Calculated properties

Within r2SCAN, tetragonal ScZnIn2 in P4/mmm, #123 is found to have a volume of 20.2 Å³ per atom. monoclinic RbH2PO3S in Cm, #8 was studied in HSE06, where its volume equals 15.8 Å³ per atom. Within r2SCAN, orthorhombic Mo3Rh5 in Amm2, #38 is found to have a volume of 14.2 Å³ per atom. CsCoSe2 in C2/m was studied in LDA, where its volume equals 22.4 Å³ per atom. Within WC, Na4SeS in P4/mmm is found to have a volume of 24.9 Å³ per atom. trigonal Zn5S4Te in P3m1, #156 (-1% axial strain in the [1-100] direction) was studied in PET-OMAD-S (machine-learned potential), where its volume equals 20.8 Å³ per atom. Within PBEsol, tetragonal Ru5Co in P4/mmm, #123 is found to have a volume of 12.9 Å³ per atom. rhombohedral CB4Cl6O in R3m, #160 was studied in HSE06+D3(BJ), where its volume equals 21.7 Å³ per atom. Measurements on it find a volume of 22.69 Å³/atom (292 K, diffraction).